First-principles data

Q: What does PET-OMAD-S (machine-learned potential) give for L12 Pd3Au in Pm-3m (+1% biaxial strain in the (110) plane)?
A: The min. optical phonon freq. at Γ (imag. as negative) is 123.3 cm-1.

Task: estimate the rigid-ion Morse (force field) result for MgZnTi2O6 in C2/c (remark: doubtful: it relaxed to a cell whose proportions differ from the given one's by over 8%).
Answer: min. optical phonon freq. at Γ (imag. as negative) 74.77 cm-1

Task: estimate the PBE result for sulvanite-type NbCu₃S₄ in P-43m.
Answer: min. optical phonon freq. at Γ (imag. as negative) 85.20 cm-1, ⟨ε∞⟩ 6.354, n_avg (long-wavelength limit, mean over directions) 2.521 and optical anisotropy Δn (ne − no) 0.000

Q: What does r2SCAN give for CdAs2 in I4122 (+3% biaxial strain in the (001) plane)?
A: The min. optical phonon freq. at Γ (imag. as negative) is 52.11 cm-1.

Task: estimate the PBEsol result for TaKO₃ in Pm-3m (-1.5% uniaxial strain along [110]).
Answer: min. optical phonon freq. at Γ (imag. as negative) 43.62 cm-1, ⟨ε∞⟩ 5.543 and n_avg (long-wavelength limit, mean over directions) 2.354
In experiments on unstrained TaKO3 (Pm-3m), the electronic permittivity is 4.592 and the refractive index is 2.2256 (single crystal, at 633 nm, refractive index at 1539 nm).

Task: estimate the LDA result for LiCaBi in F-43m.
Answer: min. optical phonon freq. at Γ (imag. as negative) 176.8 cm-1

Task: estimate the PBE result for AlSc₂N₃ in I4/mmm (+1.2% biaxial strain in the (110) plane).
Answer: min. optical phonon freq. at Γ (imag. as negative) -101.5 cm-1

Q: What does PET-OMat-S (machine-learned potential) give for TiNi₆Ir₂Si₃ in Pm?
A: The min. optical phonon freq. at Γ (imag. as negative) is 70.13 cm-1.

Task: estimate the PBE result for cubic SrTiO3 in Pm-3m (+2% biaxial strain in the (111) plane, other dimensions held).
Answer: min. optical phonon freq. at Γ (imag. as negative) -209.1 cm-1, ⟨ε∞⟩ 6.458, n_avg (long-wavelength limit, mean over directions) 2.541 and optical anisotropy Δn (ne − no) -0.014
In the lab, unstrained SrTiO3 (Pm-3m) shows an electronic permittivity of 6.1 (from refractive index squared). In the lab, unstrained SrTiO3 (cubic perovskite, Pm-3m) shows a refractive index of 2.38 (single crystal, n0). In the lab, unstrained SrTiO3 (phase not stated) shows a size of the birefringence of 0.0024 (single crystal, fully 18O-substituted, approximate low-temperature maximum, under 1.40 kV/cm along [110], rotating analyzer).

Q: What does SevenNet-l3i5+D3(BJ) (machine-learned potential) give for GaInCdO₄ in R3m?
A: The min. optical phonon freq. at Γ (imag. as negative) is 63.01 cm-1.

Q: What does PET-OMAD-S (machine-learned potential) give for PbZn₅ in R32?
A: The min. optical phonon freq. at Γ (imag. as negative) is 16.17 cm-1.

Task: estimate the MACE-MPA-0+D3(BJ) (machine-learned potential) result for La₂Si₂O₇ in Fd-3m (-0.8% uniaxial strain along [001]).
Answer: min. optical phonon freq. at Γ (imag. as negative) 52.43 cm-1

Q: What does SevenNet-l3i5 (machine-learned potential) give for GaInO₃ in R32?
A: The min. optical phonon freq. at Γ (imag. as negative) is 124.3 cm-1.

Task: estimate the PBEsol result for Ta₂SrSnO₆ in P4/mmm.
Answer: min. optical phonon freq. at Γ (imag. as negative) -41.82 cm-1

Q: What does PET-MAD-S 1.6 (machine-learned potential) give for VTaS₅ in P2/m?
A: The min. optical phonon freq. at Γ (imag. as negative) is 40.34 cm-1.

Task: estimate the LDA result for HfS2 in P42/nmc.
Answer: min. optical phonon freq. at Γ (imag. as negative) -64.88 cm-1

Task: estimate the RPBE result for In₂SbAs in P3m1.
Answer: min. optical phonon freq. at Γ (imag. as negative) 29.62 cm-1

Q: What does PET-MAD-S 1.6 (machine-learned potential) give for In4YAl3N8 in Cm?
A: The min. optical phonon freq. at Γ (imag. as negative) is 80.02 cm-1.

Task: estimate the SevenNet-l3i5 (machine-learned potential) result for LiBiSe3 in R-3c (remark: doubtful: it relaxed to a cell whose proportions differ from the given one's by over 8%).
Answer: min. optical phonon freq. at Γ (imag. as negative) -125.0 cm-1

Task: estimate the PBE result for Hg₂SSe in P3m1.
Answer: min. optical phonon freq. at Γ (imag. as negative) 22.02 cm-1

Task: estimate the PET-OMat-S+D3(BJ) (machine-learned potential) result for ZnSiN2 in R3m (+2.4% biaxial strain in the (0001) plane, other dimensions held).
Answer: min. optical phonon freq. at Γ (imag. as negative) 173.7 cm-1

Q: What does PBEsol+D3(BJ) give for C in Fd-3m (+1% biaxial strain in the (110) plane)?
A: The min. optical phonon freq. at Γ (imag. as negative) is 1281 cm-1.

Task: estimate the PET-OMAD-S (machine-learned potential) result for Zn₃HgS₄ in Pm (+3% biaxial strain in the (010) plane).
Answer: min. optical phonon freq. at Γ (imag. as negative) 35.29 cm-1

Task: estimate the PBEsol result for wurtzite GaP in P63mc (-0.5% uniaxial strain along [11-20]).
Answer: min. optical phonon freq. at Γ (imag. as negative) 73.29 cm-1, ⟨ε∞⟩ 10.35 and n_avg (long-wavelength limit, mean over directions) 3.218
In the lab, unstrained GaP (F-43m) shows an electronic permittivity of 9.11 (300 K) and a refractive index of 3.02.

Q: What does PET-OMAD-S (machine-learned potential) give for AlSc₅N₆ in P-6m2?
A: The min. optical phonon freq. at Γ (imag. as negative) is 138.4 cm-1.

Task: estimate the PBE result for Zr4Co4BiSb3 in P-43m.
Answer: min. optical phonon freq. at Γ (imag. as negative) 83.94 cm-1 and optical anisotropy Δn (ne − no) 0.000

Task: estimate the PET-OMAD-S (machine-learned potential) result for TaNb3N4 in P-6m2.
Answer: min. optical phonon freq. at Γ (imag. as negative) 173.7 cm-1

Q: What does Tersoff (force field) give for SiGe in P3m1 (+1.5% biaxial strain in the (0001) plane, other dimensions held)?
A: The min. optical phonon freq. at Γ (imag. as negative) is 98.93 cm-1.

Task: estimate the PBE result for Ga₂BeO₄ in P2₁/m (+3.6% biaxial strain in the (001) plane, other dimensions held).
Answer: min. optical phonon freq. at Γ (imag. as negative) 83.09 cm-1

Task: estimate the PET-OMAD-S (machine-learned potential) result for GeSn2C2 in R3m.
Answer: min. optical phonon freq. at Γ (imag. as negative) 28.97 cm-1

Task: estimate the LDA result for PbSiAs₂ in R3m.
Answer: min. optical phonon freq. at Γ (imag. as negative) 34.11 cm-1

Task: estimate the GFN1-xTB (tight binding) result for a two-dimensional structure of NbSe₂ (+1.2% biaxial strain in its plane).
Answer: min. optical phonon freq. at Γ (imag. as negative) 109.0 cm-1